Formula & Symmetry & System & Method & Remark & Result & lab value \\
\hline
ZrWGe (zirconium tungsten germanide) & P-62m, no. 189 & - & PET-OMAD-S (machine-learned potential) & without LO-TO splitting & highest Γ-point phonon frequency 294 cm-1 & - \\
ordered ZnS0.25Te0.75 & R3m, no. 160 & - & PET-OMat-S (machine-learned potential) & - & average lattice thermal conductivity at 300 K 4.690 W/mK; phonon thermal conductivity perpendicular to the c-axis at 300 K 4.727 W/mK; lattice thermal conductivity in the c direction at 300 K 4.615 W/mK; isotopically pure lattice thermal conductivity κ_pure at 300 K, averaged over x, y and z 4.775 W/mK & - \\
Cu4PtAl5 & P4/mmm & - & rSCAN & - & density of states within about 0.2 eV of the Fermi energy 0.240 states/eV per atom & - \\
LaAgO3 & Ama2 & - & DFT-PBEsol & without LO-TO splitting & highest Γ-point phonon frequency 614 cm-1 & - \\
La2O2Te & I4/mmm & - & DFT-PBEsol & without LO-TO splitting & highest Γ-point phonon frequency 420 cm-1 & - \\
Rb2PtP2 (rubidium platinum phosphide) & Cmcm, no. 63 & - & DFT-r2SCAN & - & V/N 29.1 Å³ per atom & - \\
intermetallic YPd2Al & P63/mmc, no. 194 & at 6 GPa & PET-OMAD-S (machine-learned potential) & without LO-TO splitting & highest Γ-point phonon frequency 314 cm-1 & - \\
BeHgCdSe3 (beryllium mercury cadmium selenide) & Imm2, no. 44 & - & DFT-PBEsol & - & average electron effective mass 0.06 m₀ & - \\
intermetallic Hf3Co4Zn & R-3m, no. 166 & - & MACE-MPA-0 (machine-learned potential) & - & frequency of the lowest Γ-point optical mode (negative values denote imaginary frequencies) 81.26 cm-1 & - \\
Zn3SSe2 & I-4m2, no. 119 & - & DFT-r2SCAN & - & a 3.940 Å; c lattice constant 16.71 Å; density 4.943 g/cm³; avg. NN distance r_NN 2.400 Å; smallest first-neighbour distance of sulfur 2.359 Å; d_max from S to its first coordination shell 2.359 Å & - \\
Sn4PbSeTe4 & Cm, no. 8 & - & DFT-r2SCAN & - & density 6.513 g/cm³; avg. NN distance r_NN 2.993 Å; a 15.20 Å; b-axis length 4.473 Å; c lattice constant 10.94 Å; ∠(a, c) of the conventional cell 119.4 degrees & - \\
CsAgAsCl6 & C2, no. 5 & - & DFT-PBEsol & - & V/N 32.6 Å³ per atom & - \\
K2NaInI4 (potassium sodium indium iodide) & P2/m, no. 10 & +1.5% uniaxial strain along [010] & DFT-r2SCAN & - & static relative permittivity 9.3 & - \\
intermetallic Ba4CuZn & P4/mmm, no. 123 & - & optPBE-vdW & - & V/N 41.7 Å³ per atom & - \\
NaAgS & Cmme & - & TM & doubtful: it relaxed to a cell whose proportions differ from the given one's by over 8% & directional harmonic mean hole mass ⟨1/m_h*⟩⁻¹ 0.695 m₀ & - \\
lanthanum aluminate (LaAlO3) & P63/mmc, no. 194 & - & DFT-r2SCAN & - & ΔE_f -3.32 eV per atom & La2Al2O6 (R-3c): formation enthalpy -3588 kJ/mol, or -3.7185 eV/atom (298 K) \\
Rh3Zn2Sb & P-3m1 & +3% uniaxial strain along [11-20] & r2SCAN+SOC & - & density of states within about 0.2 eV of the Fermi energy 0.515 states/eV per atom; uniaxial tensile stress (negative in compression) 5.196 GPa & - \\
AuIn4AlTe8 (gold indium aluminum telluride) & P-42m, no. 111 & - & DFT-PBEsol & - & bulk elastic modulus 28 GPa & - \\
FrAu2CuSe2 (francium gold copper selenide) & C2/m, no. 12 & - & DSH & - & theoretical min. direct gap 3.358 eV & - \\
Sn2Ge3S2Te3 & Cm, no. 8 & -0.5% uniaxial strain along [100] & DFT-HSE06 & - & frequency of the lowest Γ-point optical mode (negative values denote imaginary frequencies) 34.21 cm-1 & - \\
intermetallic AuSn2 & C2/c, no. 15 & - & HSE03 & - & density of states within about 0.2 eV of the Fermi energy 0.383 states/eV per atom & - \\
rock-salt lanthanum monoselenide & - & - & DFT-PBEsol & - & V/N 27.3 Å³ per atom & volume 27.60 Å³/atom (diffraction) \\
Ba2HfFeO6 (barium hafnium iron oxide) & Fm-3m, no. 225 & - & DFT-PBEsol & - & magnetic moment per atom 0.20 μ_B/atom & - \\
intermetallic BaMg3 & P63/mmc, no. 194 & - & DFT (LDA) & - & density of states within about 0.2 eV of the Fermi energy 1.002 states/eV per atom & - \\